{"formula": "Au2PTe3I2", "sg": "Pm", "case": "point defect Se(Te) (site 3 of 3), -1% biaxial strain in the (001) plane (indexed on the ordered cell), 16.7% Se doping", "xc": "PBE", "lattice constant a [Å]": 4.537, "lattice constant b [Å]": 4.027, "lattice constant c [Å]": 13.12, "mean distance from the doped site to its 3 nearest neighbours [Å]": 2.593, "change in volume per atom [%]": -1.461}
{"formula": "Si3C2Ge", "sg": "Imm2", "xc": "PBEsol", "lattice constant a [Å]": 3.130, "lattice constant b [Å]": 10.28, "lattice constant c [Å]": 4.853}
{"formula": "Ti2Pt2GeSi", "sg": "R3m", "xc": "r²SCAN", "lattice constant a [Å]": 4.175, "lattice constant c [Å]": 20.48, "density [g/cm³]": 9.452, "mean distance to the nearest neighbour [Å]": 2.536, "shortest distance between two atoms [Å]": 2.516}
{"formula": "Ba3HfZr2O9 (barium hafnium zirconium oxide)", "sg": "P4/mmm", "case": "point defect K(Ba) (site 1 of 2), 1-in-6 replacement", "xc": "PBE", "lattice constant a [Å]": 4.219, "lattice constant c [Å]": 12.68, "mean distance from the doped site to its 12 nearest neighbours [Å]": 3.026, "change in volume per atom [%]": -0.191}
{"formula": "Zn3P2S8", "sg": "P-4n2", "case": "point defect Li(Zn) (site 2 of 2), 1-in-6 replacement", "xc": "PBEsol", "lattice constant a [Å]": 7.759, "lattice constant c [Å]": 9.034, "mean distance from the doped site to its 4 nearest neighbours [Å]": 2.351, "change in volume per atom [%]": 0.697}
{"formula": "PdAu", "sg": "R-3m", "case": "Ag substituting for Pd, under +0.8% of biaxial strain in the (0001) plane ({111} on the underlying cubic axes), 1 in 16", "xc": "PBEsol", "lattice constant a [Å]": 2.840, "lattice constant c [Å]": 13.62, "mean distance from the doped site to its 12 nearest neighbours [Å]": 2.833, "change in volume per atom [%]": 0.078}
{"formula": "HgInGaSe4 (mercury indium gallium selenide)", "sg": "C2", "xc": "r²SCAN", "lattice constant a [Å]": 8.218, "lattice constant b [Å]": 11.40, "lattice constant c [Å]": 5.812, "density [g/cm³]": 6.044, "mean distance to the nearest neighbour [Å]": 2.489, "mean distance from In to its 4 nearest neighbours [Å]": 2.613}
{"formula": "ZrSiC2", "sg": "R3m", "xc": "PBEsol", "lattice constant a [Å]": 3.286, "lattice constant c [Å]": 16.89}
{"formula": "WMoS2Te2", "sg": "P-6m2", "case": "point defect Nb(Mo), 1-in-4 replacement", "xc": "PBE+D3(BJ)", "lattice constant a [Å]": 3.317, "lattice constant c [Å]": 12.81, "mean distance from the doped site to its 6 nearest neighbours [Å]": 2.469, "change in volume per atom [%]": 0.089}
{"formula": "Sn3Ge3N8", "sg": "Pm", "xc": "PBEsol", "lattice constant a [Å]": 8.268, "lattice constant b [Å]": 3.241, "lattice constant c [Å]": 8.449, "β of the conventional cell [°]": 118.6}
{"formula": "Hf5TiN6 (hafnium titanium nitride)", "sg": "P4/mmm", "case": "point defect Zr(Hf) (site 1 of 3), with 20% zirconium", "xc": "r²SCAN", "lattice constant a [Å]": 3.172, "lattice constant c [Å]": 13.51, "mean distance from the doped site to its 6 nearest neighbours [Å]": 2.270}
{"formula": "y-YPS", "xc": "PBEsol", "lattice constant a [Å]": 5.030, "lattice constant b [Å]": 8.034, "lattice constant c [Å]": 7.326, "experiment": "a = 5.036, b = 8.065, c = 7.327 Å (single crystal, single-crystal X-ray diffraction, on the paper's own axes)"}